We ran r2SCAN on BaNNdO in No. 129 (remark: 4f moments left out) and found that its magnetic moment is 0.00 μB/atom.
We ran B3LYP on Cu15Si8O24I in P1 and found that its formation energy is -1.67 eV/atom.
When the (01-12) surface of SnI2 (stannous iodide) in No. 164 is calculated with r2SCAN+rVV10, the surface energy is 0.18 J/m2.
We ran r2SCAN on CsCl-type barium monosulfide and found that its volume is 28.2 Å³/atom. Experiment gives BaS (Fm-3m) a volume of 32.58 Å³/atom (diffraction).
When Se2Te in No. 61 is calculated with r2SCAN+rVV10, the density is 5.08 g/cm³, the energy above competing phases is 108 meV/atom and the cohesive energy is 2.54 eV/atom.
We ran HSE06 on Cd2GaNaTe4 in No. 31 and found that its computed least direct gap is 1.84 eV and its computed band gap with spin-orbit coupling is 1.57 eV.
When C5GeSi4 in No. 4 is calculated with HSE06, the computed least direct gap is 3.38 eV and the computed band gap with spin-orbit coupling is 3.21 eV.
We ran a fit to the RPA's screening (on r2SCAN's bands) on wurtzite-derived Mg2N3P and found that its inverse range of the screening is 1.40 Å⁻¹.